DFT results

crystal	space group	case	observed	theory	remark	result
In6Pt	#123	-	-	SevenNet-0 (machine-learned potential)	-	formation energy -0.19 eV/atom
AlBa2Te4	#11	-	-	DFT-PBEsol	-	elastic Debye temperature 165.2 K
BiCuO2	P63/mmc	-	-	DFT-PBEsol	-	volume 17.1 Å³/atom
WNbTa4	#12	(010) in-plane biaxial strain of +1.6%	-	PET-OMAD-S (machine-learned potential)	-	energy relative to the unstrained cell 5.026 meV/atom; mean in-plane stress, positive in tension 3.082 GPa
wurtzite boron nitride	-	-	longitudinal speed of sound = 16000 m/s (wurtzite, orientational average, inelastic X-ray scattering), transverse speed of sound = 11450 m/s, or 11.45 km/s (wurtzite, orientational average, inelastic X-ray scattering); BN (cubic, F-43m): shear modulus = 409 GPa (isotropic average), Poisson's ratio = 0.15; BN (h-BN, P63/mmc): Young's modulus = 84 GPa (ceramic, 298 K)	DFT-r2SCAN	-	shear modulus (Hill average) 403.6 GPa; Young's modulus (Hill average) 901.2 GPa; highest zone-centre vibration of the computed cell 1163 cm⁻¹; Poisson's ratio (Hill average) 0.117; longitudinal speed of sound in a polycrystal 16.34 km/s; transverse speed of sound in a polycrystal 10.76 km/s
gallium niobate (GaNbO4)	#12	-	-	DFT-PBEsol	-	bulk modulus 181 GPa
InCuPd2	#123	-	-	DFT-r2SCAN	-	density of states within about 0.2 eV of the Fermi level 0.229 states/eV per atom; mean Fermi velocity 6.474 10⁵ m/s; shear modulus (Hill average) 57.19 GPa; Young's modulus (Hill average) 152.7 GPa; elastic constant C11 207.6 GPa; elastic constant C12 118.7 GPa
ZnPtTaLi	#216	-	-	SCAN	-	volume 14.0 Å³/atom
magnesium indium oxide (MgIn2O4)	#63	-	-	DFT-HSE06	-	formation energy -1.82 eV/atom
Al3AgAs2Te2	#115	(100) in-plane biaxial strain of -0.8%	-	DD-RSH-CAM	-	calculated band gap 1.65 eV
YLaP2	#123	-	-	DFT-r2SCAN	-	density of states within about 0.4 eV of the Fermi level 0.105 states/eV per atom; shear modulus (Hill average) 54.31 GPa; Young's modulus (Hill average) 133.3 GPa; highest zone-centre vibration of the computed cell 272.7 cm⁻¹; energy of mixing from LaP and YP in the Fm-3m structure 52.47 meV/atom; Poisson's ratio (Hill average) 0.227
PtMgLaGe2	#119	-	-	DFT-PBEsol	-	formation energy -0.85 eV/atom
WTe2	R3m	-	-	DFT-HSE06	-	calculated smallest direct gap 1.448 eV
Ag2SnSe2Te	Cmc21	-	-	PET-OMat-S (machine-learned potential)	without LO-TO splitting	highest zone-center phonon 221 cm-1
ZnCo4Sc	#216	+1.5% strain applied along the [111] axis	-	PBEsol+DMFT	-	largest lasting moment of a d shell in the paramagnet 0.570 μB; largest instantaneous moment of a d shell 1.514 μB; mass enhancement of the quasiparticles 1.979
SnSr3Se4	#221	-	-	DFT-PBEsol	-	bulk modulus 47 GPa
In2Se5	#87	-	-	MACE-MPA-0 (machine-learned potential)	-	bulk modulus 13 GPa
La4Sr3O9	#155	-	-	DFT-r2SCAN	without LO-TO splitting	highest zone-center phonon 595 cm-1
Ir7Fe	#225	at p = 10 GPa	-	SevenNet-l3i5 (machine-learned potential)	not the ground state; without LO-TO splitting	highest zone-center phonon 203 cm-1
MgP4O8	P-1	-	-	DFT-r2SCAN	doubtful	hole mass (harmonic mean over directions) 1.878 m_e
Cd6Se3TeS2	#157	-	-	DFT-PBEsol	doubtful	mean electronic relative permittivity 7.490; long-wavelength refractive index (mean over directions) 2.737
tellurium dioxide (TeO2)	#43	(001) in-plane biaxial strain of +2%	unstrained TeO2 (alpha-TeO2 (paratellurite), P41212): smallest direct gap = 3.79 eV (powder, diffuse reflectance spectroscopy)	DFT-HSE06	-	calculated smallest direct gap 4.984 eV
NbTiP2	#164	-	-	DFT-r2SCAN	-	density of states within about 0.2 eV of the Fermi level 0.810 states/eV per atom; mean Fermi velocity 3.129 10⁵ m/s; Drude plasma energy (mean over directions) 4.068 eV; Drude plasma energy (along c) 4.446 eV; resistivity times mean free path, ρλ (mean over directions) 11.11 10⁻¹⁶ Ω m²; resistivity times mean free path, ρλ (in the basal plane) 12.68 10⁻¹⁶ Ω m²
zinc blende gallium(III) nitride	#216	-	GaN (P63mc): volume = 11.52 Å³/atom (diffraction)	GFN1-xTB (tight binding)	-	volume 12.9 Å³/atom